{"compound": "Hg2GeTe4", "space_group": "I-4", "method": "r2SCAN+SOC", "mean atomic volume [Å³ per atom]": 33.5}
{"compound": "ScTi5", "space_group": "P-62m", "method": "LAK", "mean atomic volume [Å³ per atom]": 19.1}
{"compound": "dhcp palladium", "space_group": "P63/mmc", "method": "r2SCAN", "mean atomic volume [Å³ per atom]": 14.9, "experiment": "Pd (Fm-3m): volume 14.75 Å³/atom (diffraction)"}
{"compound": "HfRhNiZn", "space_group": "I-4m2", "method": "r2SCAN", "mean atomic volume [Å³ per atom]": 14.4}
{"compound": "stannic sulfide (SnS2)", "space_group": "Fd-3m", "method": "mBEEF", "mean atomic volume [Å³ per atom]": 24.1}
{"compound": "BiSAt", "space_group": "P21/m", "system": "+4.5% uniaxial strain along [100]", "method": "BEEF-vdW", "mean atomic volume [Å³ per atom]": 41.4}
{"compound": "ordered In0.5Al0.5P0.5As0.5", "space_group": "Pmm2", "system": "+3% biaxial strain in the (001) plane", "method": "rSCAN", "mean atomic volume [Å³ per atom]": 24.8}
{"compound": "Mg2NiN2", "space_group": "C2/m", "method": "HSE06", "mean atomic volume [Å³ per atom]": 12.2}
{"compound": "antifluorite dicalcium stannide", "system": "-2% uniaxial strain along [001]", "method": "r2SCAN", "mean atomic volume [Å³ per atom]": 35.4}
{"compound": "LaCu2Ga3", "space_group": "P6/mmm", "system": "-1.6% biaxial strain in the (10-10) plane", "method": "r2SCAN", "mean atomic volume [Å³ per atom]": 17.0}
{"compound": "Cs2AuCl", "space_group": "Cmcm", "system": "-1.2% biaxial strain in the (001) plane", "method": "r2SCAN", "mean atomic volume [Å³ per atom]": 41.6}
{"compound": "MgCd2WO6", "space_group": "R3", "system": "at 7.5 GPa", "method": "PBEsol", "mean atomic volume [Å³ per atom]": 11.0}